compound, symmetry, system, lab value, functional, volume [Å³ per atom]
SnTl2ZnP4, No. 121, -, -, PBEsol, 24.6
BiRbS2, No. 160, -, -, PBEsol+D3(BJ), 26.9
AlB2-type TiB2, P6/mmm, -1.5% uniaxial strain along [11-20], unstrained TiB2 (P6/mmm): volume 8.59 Å³/atom (diffraction), PBEsol, 8.3
SrLaSi2, Cmcm, -, -, PET-OMAD-S (machine-learned potential), 26.1
ZnCd2MgTe4, No. 160, -, -, PBEsol, 32.4
CuLuSrS3, No. 63, -, "volume 21.15 Å³/atom (298 K, diffraction)", PET-OMAD-S (machine-learned potential), 20.4
TaHf3C2N2, No. 123, -, -, PBEsol, 11.5
mercury telluride, No. 216, ε_biax = +1.5% in the (110) plane, unstrained HgTe (F-43m): volume 34.01 Å³/atom (diffraction), r2SCAN, 36.1
GaIn3Ge4O14, No. 166, -, -, HSE06, 10.2
Ga3B2P3Sb2, No. 160, -, -, r2SCAN, 19.6
Cd2SnSiP4, I-42m, -, -, HSE06, 23.2
Si2CGe, No. 25, uniaxial [010] strain of -0.75%, -, HSE06, 15.4